Simulation summary

1. gamma-germanium(IV) nitride (space group Fd-3m, No. 227), +1% [001] uniaxial strain: r2SCAN (remark: without LO-TO splitting) maximum zone-center phonon frequency (no LO-TO splitting) 848 cm^-1; vs experimental value: unstrained Ge3N4 (Fd-3m): highest zone-centre phonon 856 cm⁻¹ (powder, Raman spectroscopy)
2. MoTi3Hf2N6 (space group P-3m1, No. 164): PET-MAD-S 1.6 (machine-learned potential) elastic stiffness c44 183.3 GPa, VRH Poisson's ratio 0.279, vL (polycrystal) 6.719 km s⁻¹, transverse acoustic velocity vT in polycrystalline form 3.722 km s⁻¹, Debye temperature from elastic constants 566.9 K
3. ZnHg4S3Se2 (space group R3m, No. 160): PBEsol (remark: without LO-TO splitting) maximum zone-center phonon frequency (no LO-TO splitting) 308 cm^-1
4. In4Se3S (space group R3m, No. 160): HSE06+D3(BJ) theoretical energy band gap 1.25 eV
5. Pd2CuAl3 (space group P-3m1): LDA D(E) averaged from about 0.2 eV below to about 0.2 eV above EF 0.207 states/eV per atom
6. HfSnO3 (space group R3m, No. 160): PBEsol volume per atom 14.1 Å^3/atom
7. InGaBi2 (space group P3m1): PBEsol (remark: metallic, and in good metals electrons carry most of the heat; the lattice part leaves out scattering by electrons, so may be too high) lowest q = 0 optical phonon frequency ν_opt (minus sign if imaginary) 18.60 cm^-1, κL along the c axis at 300 K 1.808 W m-1 K-1
8. MoIr3 (space group P63/mmc), -0.75% biaxial strain in the (0001) plane: r2SCAN D(E) averaged from about 0.2 eV below to about 0.2 eV above EF 0.561 states/eV per atom, total energy per atom referenced to zero strain 3.752 meV/atom, ⟨σ∥⟩ (tension positive) -5.723 GPa